Simulation summary

## TiCu₂Al (space group P4/mmm), P4/mmm order with 67% unlike pairs
r²SCAN results
volume: 14 Å³ per atom
experimental value: TiCu2Al (Fm-3m): volume 13.66 Å³/atom (diffraction)

## Ni₅CuIn₉ (space group P31m)
r2SCAN+rVV10 results
volume: 18 Å³ per atom

## PbSn₄S₅ (space group R-3m), -1.2% uniaxial strain along [0001]
PBEsol results
volume: 24 Å³ per atom

## Hf3InP (space group Cmcm), +0.8% uniaxial strain along [010]
r²SCAN results
volume: 21 Å³ per atom

## wurtzite MgTe
r2SCAN0 results
volume: 33 Å³ per atom
experimental value: volume 32.42 Å³/atom (diffraction)

## Pt2Cu3Al5 (space group P4/mmm), +1.2% uniaxial strain along [110]
PBEsol results
volume: 14 Å³ per atom

## Ag₂CdPbSSe₃ (space group Amm2)
MACE-MPA-0 (machine-learned potential) results
volume: 29 Å³ per atom

## Ag₂ZnBr₂I₂ (space group P1)
PBEsol results
volume: 31 Å³ per atom

## SnGe4Se5 (space group C2/m), +0.5% uniaxial strain along [100]
MACE-MPA-0 (machine-learned potential) results
volume: 24 Å³ per atom

## Mg2CdZn4O7 (space group R3m), -3% uniaxial strain along [0001]
MACE-MPA-0 (machine-learned potential) results
volume: 13 Å³ per atom

## Bi₃InS₆ (space group R3m), at 1 GPa
MACE-MPA-0+D3(BJ) (machine-learned potential) results
volume: 24 Å³ per atom

## half-Heusler TiNiSn
PBEsol results
volume: 17 Å³ per atom
experimental value: volume 17.47 Å³/atom (diffraction)

## Ba₃Bi₂O₇ (space group I4/mmm), +2% biaxial strain in the (001) plane
MACE-MPA-0 (machine-learned potential) results
volume: 19 Å³ per atom

## GeH₃Cl (space group Cmc2₁), +1% biaxial strain in the (001) plane
r2SCAN+D3(BJ) results
volume: 16 Å³ per atom

## CdS (space group P6₃mc)
PET-OMat-S (machine-learned potential) results
volume: 26 Å³ per atom
experimental value: CdS (F-43m): volume 24.81 Å³/atom (diffraction)

## C₁₈H₁₀Cl₂Sb₂ (space group P2₁/c)
r2SCAN+D3(BJ) results
volume: 13 Å³ per atom